Calculated properties

Crystal; Symmetry; Case; Theory; Calculated electronic band gap [eV]; lab value
cubic CaIr₂; Fd-3m, cubic; constrained to the SrIr₂ lattice; DFT (PBEsol); 0.00; unstrained CaIr2 (Fd-3m): band gap 0 eV (a metal, no gap)
ZrNbCN; R3m; -; revTPSS; 0.00; -